Computed values

LaOI (P4/nmm, tetragonal) / MACE-MPA-0+D3(BJ) (machine-learned potential) / compression modulus 37 GPa
ZnHgCdTe3 (P1, triclinic) / PET-MAD-S 1.6 (machine-learned potential) / compression modulus 41 GPa
NiIrGeSi (Pmc2_1, orthorhombic) / PET-OMat-S (machine-learned potential) / compression modulus 169 GPa
SnS2 (Fd-3m, cubic) / PET-MAD-S 1.6 (machine-learned potential) / compression modulus 47 GPa; vs experiment: SnS2 (P-3m1): bulk modulus = 27.9 GPa
Co4MnW3P4 (Pm) / MACE-MPA-0 (machine-learned potential) / compression modulus 213 GPa
Ga4In2AsP5 (Cm, monoclinic) / SevenNet-l3i5 (machine-learned potential) / compression modulus 62 GPa
NiPtGeSi (Pmn2_1, orthorhombic) / DFT (PBEsol) / compression modulus 170 GPa
Ti2HfN3 (P-3m1, trigonal) / DFT (PBEsol) / compression modulus 285 GPa
CdZn3K4O6 (P1, triclinic) / MACE-MPA-0 (machine-learned potential) / compression modulus 58 GPa
B2 CoAl / r2SCAN+rVV10 / compression modulus 203 GPa; vs experiment: bulk modulus = 162 GPa (CsCl type)
Sc2AlN3 (Immm) / DFT (PBEsol) / compression modulus 222 GPa
Cu3AgO2 (R-3m, rhombohedral) / PBEsol+U+D3 / compression modulus 99 GPa
SnPtS2Se2 (Pm) / PBE+D3(BJ) / compression modulus 46 GPa
L12 AuPd3 (Pm-3m, cubic) / DFT (PBE) / compression modulus 163 GPa
AgBr (F-43m, cubic) / AM05 / compression modulus 32 GPa; vs experiment: AgBr (Fm-3m): bulk modulus = 37.77 GPa (isothermal)
Al3InN4 (Cmmm) / DFT (PBE) / compression modulus 222 GPa
Pd3Ni5 (Pm) / PET-OMat-S (machine-learned potential) / compression modulus 182 GPa
Ag3Pt (Pm-3m) / PET-OMAD-S (machine-learned potential) / compression modulus 145 GPa
Fe7Co5NiPt (Amm2) / EAM (force field) / compression modulus 195 GPa
NiPdCo (I4mm, tetragonal) / MACE-MPA-0 (machine-learned potential) / compression modulus 186 GPa
Ga5InN6 (Cm, monoclinic) / PET-MAD-S 1.6 (machine-learned potential) / compression modulus 180 GPa
AlGa2AsSb2 (P3m1, trigonal) / PET-OMAD-S (machine-learned potential) / compression modulus 53 GPa
GaIn2AlN4 (Pm, monoclinic) / GFN1-xTB (tight binding) / compression modulus 85 GPa
Ta6AuSb (Pm-3) / SevenNet-0 (machine-learned potential) (remark: doubtful: the cell is unstable against strain in DFT) / compression modulus 218 GPa
Al4As3P (P-43m) / GFN1-xTB (tight binding) / compression modulus 69 GPa
AlInCu2O4 (C2/m, monoclinic) / DFT (PBEsol) / compression modulus 153 GPa
NiCoGeSi (Pmm2, orthorhombic) / DFT (PBE) / compression modulus 164 GPa
Cu2CoTi (Pmmm, orthorhombic) / MACE-MPA-0 (machine-learned potential) / compression modulus 133 GPa
NbSbO5 (Cmc2_1, orthorhombic) / SevenNet-0 (machine-learned potential) / compression modulus 94 GPa
WC-type ZrS / DFT (PBE) (remark: doubtful: differences from other cells or methods may come from unequal k-meshes, smearings or other settings) / compression modulus 140 GPa
L12 NiFe3 (Pm-3m, cubic) / PET-OMat-S (machine-learned potential) / compression modulus 105 GPa
AuCuZr4Se8 (F-43m, cubic) / GFN1-xTB (tight binding) / compression modulus 72 GPa